Li2GeO3 (Cmc21, no. 36), (001) biaxial strain, ε = -1.6% by HSE06@PBE -> computed band gap 5.6 eV; vs experiment: unstrained Li2GeO3 (Cmc21): optical gap = 6.0 eV
ordered In0.5Ga0.5N (P-4m2, no. 115) by LDA -> volume 13 Å³/atom
Zn4ZrSb2As2 (P4/mmm), -1.5% biaxial strain in the (001) plane by PBEsol -> lattice constant a 3.876 Å, lattice constant c 12.79 Å, density 6.447 g/cm³, mean distance to the nearest neighbour 2.638 Å, shortest distance from Zn to its first shell of neighbours 2.602 Å, longest distance from Zn to its first shell of neighbours 2.741 Å
RuNiCu2 (P4/mmm, no. 123) by revPBE -> net moment 0.4 μB/atom